DFT results

trigonal BaMg2Bi2 (P-3m1) | DFT-PBE | hole mass (harmonic mean over directions) 0.102 m_e
tetragonal Mg2Pb3Se5 (I4/mmm), [100] axis strained uniaxially by -1.6% | HSE03 | calculated band gap 0.81 eV
rhombohedral InGaO3 (R3c), +1.6% (11-20) biaxial strain | HSE06@PBE | calculated band gap 3.13 eV; vs experiment: unstrained InGaO3 (β-Ga2O3 type, C2/m): band gap 3.3 eV (approximate)
hexagonal NiAgCu2In2 (P-6m2), P = 4.5 GPa | DFT-PBE | density of states within about 0.2 eV of the Fermi level 0.315 states/eV per atom
tetragonal BaSrHfZrO6 (P4/nmm), sheared by +3% between the [001] and [110] axes | SevenNet-0 (machine-learned potential) | energy relative to the unstrained cell -3.779 meV/atom | shear stress 2.323 GPa
LiBiS2 (P3m1), at 6 GPa | DFT-PBEsol | density 4.990 g/cm³ | mean distance to the nearest neighbour 2.557 Å | mean distance from the Li site to its 4 nearest neighbours 2.590 Å
Mg2Cd2P2BrCl (C2), +1.5% uniaxial strain along [010] | PET-OMAD-S (machine-learned potential) | volume 27.4 Å³/atom
La2Pd3IrSn4 (P4mm) | DFT-r2SCAN | density of states within about 0.2 eV of the Fermi level 0.543 states/eV per atom
monoclinic ordered Mg0.5Zn0.5Br2 (P2/m) | HSE06@PBE | calculated smallest direct gap 4.447 eV
NbTiS4 (Pmn21) | MACE-MPA-0 (machine-learned potential) (remark: doubtful: it relaxed to a cell whose proportions differ from the given one's by over 8%) | bulk modulus 72 GPa
tetragonal GaAl2As3 (I-4m2), [001] axis strained uniaxially by +2% | PBEsol+D3(BJ) | mean electron mass 0.32 m_e
monoclinic PtPdSi2 (P21/m) | DFT-PBE (remark: doubtful: it includes the strain energy of another functional's geometry) | energy of formation -0.57 eV/atom
wurtzite gallium(III) antimonide | DFT-PBE | shear modulus (Hill average) 28.22 GPa | Young's modulus (Hill average) 70.04 GPa | energy relative to the zinc blende structure 10.90 meV/atom; vs experiment: GaSb (cubic, F-43m): Young's modulus 76 GPa (298 K); GaSb (phase not stated): shear modulus 34.2 GPa (isotropic average)
HfSnS4 (Cmmm), at 1 GPa | DFT-PBE | volume 23.1 Å³/atom
trigonal CoAg2Cu5 (P3m1) | DFT-PBE | volume 13.5 Å³/atom
rhombohedral GeSi2N4 (R3m) | revTPSS | calculated smallest direct gap 2.623 eV
orthorhombic ordered Ga0.5Al0.5N (Pmmn) | DFT-PBEsol | density 5.846 g/cm³ | mean distance to the nearest neighbour 2.041 Å | lattice constant a 2.927 Å | lattice constant b 4.131 Å | lattice constant c 5.861 Å | mean distance from the Ga site to its 6 nearest neighbours 2.093 Å
Mg2CdZnS4 (P3m1), on the lattice of Mg2CdZnSe4 | DFT-r2SCAN | mean electron mass 0.22 m_e
Nb2O5 (Cmmm), -1.2% uniaxial strain along [100] | HSE06@PBE | calculated smallest direct gap 4.087 eV; vs experiment: unstrained Nb2O5 (orthorhombic T-phase, Pbam): band gap 3.42 eV (powder, UV-vis spectroscopy)
monoclinic AlB3N2Sb2 (Cm) | TPSS | density of states within about 0.2 eV of the Fermi level 0.212 states/eV per atom
orthorhombic RuNiGeSi (Pmn21), [100] axis strained uniaxially by -3% | DFT-PBEsol | energy relative to the unstrained cell 7.322 meV/atom | uniaxial stress, positive in tension -5.777 GPa
monoclinic ordered Cd0.25Zn0.75O (Cm), +1.2% (001) biaxial strain | DFT-PBEsol | energy relative to the unstrained cell 1.185 meV/atom | mean in-plane stress, positive in tension 1.622 GPa
cubic chromium mononitride | WC (remark: not the ground state) | net moment 0.96 μB/atom
rhombohedral ordered In0.5Al1.5O3 (R-3) | DFT-PBE (remark: doubtful) | hole mass (harmonic mean over directions) 1.363 m_e